Simulation summary

tetragonal Ca2BiNbO6 in P4/mmm, #123 was studied in MACE-MPA-0 (machine-learned potential), where its mean atomic volume equals 15 A^3/atom.
Within r2SCANh, Cs2SnClI5 in I4mm is found to have a theoretical minimum direct band gap of 1.209 eV.
hexagonal TaTiN2 in P-6, #174 was studied in PET-OMAD-S (machine-learned potential), where its softest optical mode frequency at q = 0 (negative if unstable) equals 167.2 cm-1.
Within GGA-PBEsol, orthorhombic Fe2PtNi in Pmmm, #47 (+1.5% (010) biaxial strain) is found to have a largest Pt–ligand distance in the first coordination shell of 2.649 Å and a strain perpendicular to the (010) plane of -1.636 %.
Within SevenNet-0 (machine-learned potential), monoclinic VPtNi in C2/c, #15 is found to have a formation enthalpy of -0.5 eV per atom.
InGa2NSb2 in I-4m2 was studied in GGA-PBEsol, where its formation enthalpy equals 0.2 eV per atom.
Fe2BSb in P21 (+0.75% biaxial strain in the (001) plane) was studied in GGA-PBE, where its cell length a equals 4.108 Å, its b-axis lattice constant equals 5.062 Å, its lattice parameter c equals 5.421 Å, its crystallographic density Dx equals 7.220 g/cc, its mean nearest-neighbour distance equals 2.170 Å and its shortest Fe nearest-neighbour distance equals 1.978 Å.
LiAgCO3 in Cc was studied in LAK (remark: doubtful: it includes the strain energy of another functional's geometry), where its formation enthalpy equals -1.5 eV per atom.
orthorhombic ordered Si0.5Ge0.5 in Imm2, #44 (-1% (001) biaxial strain) was studied in SevenNet-0 (machine-learned potential), where its energy relative to the unstrained structure equals 1.754 meV per atom and its direction-averaged in-plane stress σip (positive for tension) equals -1.276 GPa.
Nb4CN3 in P-3m1 (-2.4% biaxial strain in the (11-20) plane, other dimensions held) was studied in GGA-PBE, where its DOS near EF (about ±0.2 eV) equals 0.293 states/eV per atom, its energy relative to the unstrained structure equals 31.02 meV per atom and its direction-averaged in-plane stress σip (positive for tension) equals -20.12 GPa.
Within GGA-PBEsol, triclinic La3Y3TaNbO14 in P1, #1 is found to have a cell length a of 6.500 Å, a b-axis lattice constant of 6.520 Å, a lattice parameter c of 7.605 Å, a crystallographic density Dx of 6.497 g/cc and a mean nearest-neighbour distance of 2.098 Å.
Within DFT-LDA, rhombohedral SnSi4C3Ge2 in R3m, #160 (pressurized to 2 GPa) is found to have a relative volume change of -1.527 %.
Within GGA-PBE, orthorhombic ordered Sn0.5Ge0.5C7 in Amm2, #38 is found to have a formation enthalpy of 0.9 eV per atom.
M'-type yttrium orthotantalate was studied in GGA-PBE, where its cell length a equals 5.145 Å, its b-axis lattice constant equals 5.536 Å, its lattice parameter c equals 5.333 Å, its crystallographic density Dx equals 7.347 g/cc, its mean nearest-neighbour distance equals 1.987 Å and its β (conventional cell) equals 96.45 degrees. In experiments on YTaO4 (P2/c), a = 5.295, b = 5.46, c = 5.108 Å (M' monoclinic, 300 K, P2/a setting, powder XRD, on the paper's own axes). In experiments on YTaO4 (M' monoclinic, P2/c), the density is 7.55 g/cm³ (lightly doped phosphor).
B1 hafnium(IV) carbide was studied in GGA-PBE, where its Hill-averaged Poisson ratio equals 0.198, its isotropic aggregate VP equals 6.217 km/s, its transverse sound velocity vt of the polycrystalline aggregate equals 3.817 km/s and its Debye temperature ΘD from the average sound velocity equals 538.4 K. When HfC (Fm-3m) is measured, the Poisson's ratio is 0.18 (298 K) and the Debye temperature is 553 K (from elastic constants, per gram-atom of alloy).
cubic ZrCoP in F-43m, #216 was studied in PET-OMat-S (machine-learned potential), where its softest optical mode frequency at q = 0 (negative if unstable) equals 259.4 cm-1.
trigonal Na2SO in P31m, #157 (+2% (0001) biaxial strain) was studied in GGA-PBE, where its mean atomic volume equals 19 A^3/atom.
monoclinic ZrTiSn2S8 in P2/m, #10 (-0.8% (001) biaxial strain) was studied in PBE+D3(BJ), where its mean atomic volume equals 21 A^3/atom.
Within GGA-PBE, trigonal Mg2Hg3Zn3S8 in P3m1, #156 (+1% (0001) biaxial strain) is found to have a strain perpendicular to the (0001) plane of -0.759 %.
tetragonal Hg2PbS2Se in I-4m2, #119 was studied in GGA-PBE (remark: without LO-TO splitting), where its maximum zone-center phonon frequency (no LO-TO splitting) equals 233 cm-1.
trigonal HfSeTe in P3m1, #156 was studied in PBE+D3(BJ), where its DOS near EF (about ±0.2 eV) equals 0.227 states/eV per atom.
Within PET-OMAD-S (machine-learned potential), VWTaC3 in P3m1 is found to have a C44 of 199.4 GPa, a Hill-averaged Poisson ratio of 0.291, an isotropic aggregate VP of 6.466 km/s, a transverse sound velocity vt of the polycrystalline aggregate of 3.510 km/s and a Debye temperature ΘD from the average sound velocity of 541.0 K.
Within PET-OMat-S (machine-learned potential), monoclinic Nd2Ru3Fe3Si4 in P2/m, #10 (remark: without LO-TO splitting) is found to have a maximum zone-center phonon frequency (no LO-TO splitting) of 428 cm-1.
In2GaP3 in Imm2 (+0.8% uniaxial strain along [010]) was studied in r²SCAN, where its theoretical minimum direct band gap equals 1.312 eV.